{"formula": "GaIn2P2As", "sg": "No. 156", "xc": "HSE06", "theoretical smallest direct gap [eV]": 0.816}
{"formula": "CdZnGe2O6", "sg": "R3", "xc": "PBEsol", "theoretical smallest direct gap [eV]": 2.079}
{"formula": "CsRbSr2Cl6 (cesium rubidium strontium chloride)", "sg": "No. 38", "case": "-1% biaxial strain parallel to (001)", "xc": "PBE", "theoretical smallest direct gap [eV]": 5.238}
{"formula": "GaAlO3", "sg": "Cm", "case": "+2% uniaxial strain along [010]", "measured": "GaAlO3 (alloy, R-3c): band gap = 6.45 eV (film, XPS energy-loss onset)", "xc": "HSE06@PBE", "theoretical smallest direct gap [eV]": 4.713}
{"formula": "SnTe (tin telluride)", "case": "atomically thin sheet, uniaxially strained in-plane by +1.5%, normal to a shortest lattice vector", "xc": "PBEsol", "remark": "doubtful: the k-points may have missed a band edge, or a crossing of bands", "theoretical smallest direct gap [eV]": 0.675}
{"formula": "BaAl2HfO6 (barium aluminum hafnium oxide)", "sg": "No. 44", "xc": "PBEsol", "theoretical smallest direct gap [eV]": 3.836}
{"formula": "LiCaN (lithium calcium nitride)", "sg": "No. 62", "case": "-1% biaxial strain parallel to (001)", "xc": "vdW-DF", "theoretical smallest direct gap [eV]": 1.520}
{"formula": "KNbO3", "sg": "P4mm", "case": "-2.25% uniaxial strain along [110]", "xc": "GW (G0W0@PBE)", "theoretical smallest direct gap [eV]": 3.704}
{"formula": "CdSn5S6 (cadmium tin sulfide)", "sg": "No. 6", "case": "+1.5% biaxial strain in (010), no Poisson relaxation", "xc": "r²SCAN+rVV10", "theoretical smallest direct gap [eV]": 1.007}
{"formula": "19H-SiC", "sg": "No. 156", "case": "ε_[0001] = +3%, uniaxial", "measured": "unstrained SiC (cubic, F-43m): smallest direct gap = 6.0 eV (300 K)", "xc": "GFN1-xTB (tight binding)", "theoretical smallest direct gap [eV]": 3.017}
{"formula": "Ga2InP2As", "sg": "No. 44", "case": "ε_[100] = +1.2%, uniaxial", "xc": "HSE06@PBE", "theoretical smallest direct gap [eV]": 1.517}
{"formula": "CsKMgSe2", "sg": "P-4m2", "xc": "GW (G0W0@PBE)", "theoretical smallest direct gap [eV]": 3.013}
{"formula": "cubic TiPbO3", "case": "pressurized to 4 GPa", "xc": "LDA", "theoretical smallest direct gap [eV]": 1.546}
{"formula": "SnGe3Se2Te2", "sg": "No. 6", "xc": "optB86b-vdW", "theoretical smallest direct gap [eV]": 0.651}
{"formula": "Sn4SSeTe2", "sg": "No. 6", "case": "+1.6% biaxial strain parallel to (001)", "xc": "HSE06", "theoretical smallest direct gap [eV]": 1.268}
{"formula": "BaSrTi2O6 (barium strontium titanium oxide)", "sg": "No. 25", "measured": "BaSrTi2O6 (alloy, Pm-3m): smallest direct gap = 3.96 eV (film, optical transmittance)", "xc": "HSE06", "theoretical smallest direct gap [eV]": 3.743}